Simulation summary

r2SCAN-L predicts that ScPtAu2 (space group P4/mmm) has a ΔEf of -0.6 eV atom⁻¹. r2SCAN+rVV10 gives ScPt3Ge (space group P4mm) a ΔEf of -0.9 eV atom⁻¹. MGGAC gives HgInTeI (space group P3m1) (-0.8% (0001) biaxial strain) a harmonic mean of the directional hole effective masses of 0.437 m0. MVS gives ZrTi2N3 (space group I4/mmm) (-0.75% uniaxial deformation along [110]) a calculated electronic band gap of 0.0 eV. MACE-MPA-0 (machine-learned potential) gives BaCu2O4 (space group I4_1/a) a bulk modulus of 92 GPa. r²SCAN gives ZrMnO4 (space group P21/c) (at 3 GPa) (remark: doubtful) a harmonic mean of the directional hole effective masses of 2.596 m0. TPSSh gives SeO3 (space group P-42_1c) a calculated electronic band gap of 3.8 eV. EV93 predicts that MgCd2Hg2Se5 (space group R3m) has a calculated lowest direct bandgap of 0.544 eV. MACE-MPA-0 (machine-learned potential) predicts that Mn2Ag3 (space group I4/mmm) (remark: not the ground state) has a lowest Γ-point phonon frequency excluding acoustic modes (imaginary reported as negative) of 96.26 cm-1. HSE gives Mg3N2 (space group R-3c) a calculated lowest direct bandgap of 2.354 eV. As measured, Mg3N2 (Ia-3) has a band gap of 2.8 eV. GGA-PBEsol gives Rh3Ni7 (space group C2/m) (+1% (100) biaxial strain) a largest Rh–ligand distance in the first coordination shell of 2.593 Å and a strain perpendicular to the (100) plane of -0.688 %. SevenNet-l3i5 (machine-learned potential) predicts that Cu2AlInO4 (space group R-3m) (on the lattice of Cu2InGaO4) has a bulk modulus of 125 GPa. r²SCAN gives Pd6CoAl2 (space group Fmmm) (-1% (001) biaxial strain) (remark: doubtful: the cells may be in different spin or electronic states, so their differences needn't come from the stated change) a net spin moment of 0.3 μB/atom. MS-B86bl predicts that Ir2Al3 (space group P6_3/mmc) (at a pressure of 6 GPa) has a near-Fermi-level density of states (DOS, window half-width ≈ 0.2 eV) of 0.349 states/eV per atom. GGA-PBEsol gives Bi2Te3 (space group Fdd2) (+2% biaxial (100) strain at constant perpendicular cell length) a calculated electronic band gap of 0.4 eV. As measured, unstrained Bi2Te3 (R-3m) has a band gap of 0.15 eV (300 K). r²SCAN gives VRh (space group P4/mmm) (at a pressure of 6 GPa) a cell parameter a of 2.698 Å, a lattice constant c of 3.599 Å, a ρ_calc of 9.753 g/cc, a mean distance to the closest neighbouring atom of 2.622 Å, a minimum first-shell distance around V of 2.622 Å and a largest V–ligand distance in the first coordination shell of 2.698 Å. Experiment gives VRh (P4/mmm) at ambient pressure a = 2.749, c = 3.595 Å (diffraction). HSE12s+SOC gives SrCd4Ge3 (space group P4/mmm) a calculated electronic band gap of 0.0 eV. r²SCAN predicts that Cs2Lu2Bi2S (space group I4/mmm) has a ΔEf of -1.2 eV atom⁻¹. r2SCANh predicts that ZnTiO3 (space group I4/mcm) has a calculated electronic band gap of 3.0 eV. When ZnTiO3 (R-3) is measured, the band gap is 3.1 eV. rSCAN predicts that NaAlSiSe4 (space group I-4) (remark: doubtful) has a harmonic mean of the directional hole effective masses of 1.439 m0. HSE gives RbAgF6 (space group R-3m) (remark: doubtful) a harmonic mean of the directional hole effective masses of 4.848 m0. HSE03 predicts that Mo2Co5Ni (space group Amm2) has a calculated electronic band gap of 0.0 eV. r²SCAN predicts that Ti2CrCoPt2Al2 (space group Pmmm) (-0.75% uniaxial deformation along [100]) (remark: doubtful) has a net spin moment of 0.1 μB/atom. rSCAN predicts that InAg2Sb (space group P4/mmm) has a near-Fermi-level density of states (DOS, window half-width ≈ 0.2 eV) of 0.429 states/eV per atom and a mean magnitude of the group velocity on the Fermi surface of 9.130 10⁵ m/s.